First-principles data

When a sheet of Mo2ZrSe6 is calculated with r²SCAN (remark: doubtful: it includes the strain energy of another functional's geometry), the formation enthalpy is -0.86 eV per atom.
When ordered Si0.125Ge0.875 (P-43m) is calculated with GGA-PBE (remark: without LO-TO splitting), the maximum zone-center phonon frequency (no LO-TO splitting) is 360 cm-1.
We ran GW (G0W0 from PBEsol) on TiSiC2 (P3m1) (+2% biaxial strain parallel to (0001)) and found that its calculated Eg is 1.81 eV.
We ran r²SCAN on La2RuSbO6 (Fm-3m) (on the lattice of La2RuMnO6) and found that its electronic density of states near the Fermi level (within about 0.2 eV) is 0.266 states/eV per atom.
We ran rSCAN on an ultrathin sheet of ordered ReMoS2.5Se1.5 (remark: doubtful) and found that its electron affinity is 4.35 eV.
When Pb2ZrSnO6 (I4mm) is calculated with GGA-PBEsol, the calculated Eg is 2.31 eV.
We ran r²SCAN on WTa2Ge2Si4 (C2) and found that its calculated Eg is 0.00 eV.
When MnFe2Ni9 intermetallic (Cmmm) is calculated with MACE-MPA-0 (machine-learned potential), the mean atomic volume is 11.2 Å3/atom.
We ran GGA-PBE on wurtzite SnC (P6_3mc) (+0.75% biaxial strain parallel to (0001)) and found that its mean atomic volume is 16.6 Å3/atom.
When Cu (I4/mmm) is calculated with DFT-LDA, the mean atomic volume is 10.9 Å3/atom. Experiment gives Cu (Fm-3m) a volume of 11.81 Å³/atom (diffraction).
We ran GGA-PBE on zinc-blende GaN (F-43m) and found that its mean atomic volume is 11.8 Å3/atom. In experiments on GaN (P63mc), the volume is 11.52 Å³/atom (diffraction).
When 2H-AgGaO2 is calculated with PBE+D3 (remark: doubtful), the harmonic average of the effective mass of holes over crystal directions is 1.479 mₑ.
When ordered Ta0.5Nb0.5MoAl6 (Pmmm) (under uniaxial strain of -1.2% in the [100] direction) is calculated with vdW-DF, the electronic density of states near the Fermi level (within about 0.4 eV) is 0.373 states/eV per atom.
We ran LAK on L21 NbFe2Al and found that its mean atomic volume is 13.1 Å3/atom.
We ran PBE+D3(BJ) on WPtS4 (tungsten platinum sulfide) (C2/m) (under 3 GPa) and found that its mean atomic volume is 18.0 Å3/atom.
We ran GGA-PBEsol on MnFeCo3Ni3 intermetallic (R-3m) (-1.5% biaxial strain parallel to (0001)) and found that its mean atomic volume is 10.4 Å3/atom.
We ran PBE+D3(BJ) on InLi7O4 (indium lithium oxide) (Pmmm) and found that its electronic density of states near the Fermi level (within about 0.4 eV) is 0.230 states/eV per atom.
We ran PET-OMat-S (machine-learned potential) on Mn2AlP (manganese aluminum phosphide) (P2_1) (remark: without LO-TO splitting) and found that its maximum zone-center phonon frequency (no LO-TO splitting) is 427 cm-1.
When Be5Zr intermetallic (P6/mmm) is calculated with r²SCAN, the calculated Eg is 0.00 eV.
We ran r²SCAN on B2 RhAl (Pm-3m) and found that its electronic density of states near the Fermi level (within about 0.2 eV) is 0.261 states/eV per atom and its ⟨vF⟩ is 5.894 10⁵ m/s.
When B2 ScAg (Pm-3m) is calculated with GGA-PBE, the bulk modulus B0 is 81 GPa.
We ran GGA-PBEsol on KLaTi2O6 (potassium lanthanum titanium oxide) (Pmm2) (strained +3.6% in shear between [001] and [010]) and found that its calculated Eg is 1.81 eV.
We ran RPBE on BaSr2O3 (barium strontium oxide) (P-3m1) (remark: doubtful: it includes the strain energy of another functional's geometry) and found that its formation enthalpy is -2.43 eV per atom.
When H2NiO2 (P-3m1) (+1.5% biaxial strain parallel to (0001)) is calculated with LDA+U, the net magnetic moment μ is 0.40 μB/atom.
When Ta2NbMoC4 (tantalum niobium molybdenum carbide) (R3m) (lattice parameters set to Hf2NbMoC4 values) is calculated with optB88-vdW, the calculated Eg is 0.00 eV.
When CuInW2O8 (copper indium tungsten oxide) (P2) is calculated with GGA-PBEsol (remark: doubtful), the electron effective mass m* is 1.99 mₑ.
When ordered Mg0.75Zn0.25O (P3m1) (+1.5% biaxial strain parallel to (11-20)) is calculated with GGA-PBEsol, the ε⊥ (normal to the (11-20) plane) is -1.469 %.
We ran GGA-PBE on ordered Ge0.1875Si0.8125 (Cm) (under uniaxial strain of +1% in the [100] direction) and found that its calculated Eg is 0.47 eV.
We ran r²SCAN on double perovskite Sr2MgWO6 (I4/m) (+2% biaxial strain parallel to (001)) and found that its total energy per atom referenced to zero strain is 7.436 meV/atom and its half-trace of the in-plane stress tensor (compression negative) is 4.673 GPa.
When Cs2SnF6 (cesium tin fluoride) (P-3m1) is calculated with DFT-LDA (remark: doubtful: it includes the strain energy of another functional's geometry), the formation enthalpy is -2.97 eV per atom.
We ran EAM (force field) on CoPt3Al6 (P3m1) (+1.6% biaxial strain in the (0001) plane) and found that its total energy per atom referenced to zero strain is 3.371 meV/atom and its half-trace of the in-plane stress tensor (compression negative) is 2.038 GPa.
We ran GGA-PBE on Ti6GaBSb (P-6) (under uniaxial strain of -1% in the [0001] direction) and found that its unit-cell edge length a is 7.021 Å, its c is 3.372 Å, its theoretical density is 5.646 g/cm^3, its average nearest-neighbor distance ⟨dNN⟩ is 2.545 Å, its smallest first-neighbour distance of gallium is 2.728 Å and its d_max from Ga to its first coordination shell is 2.755 Å.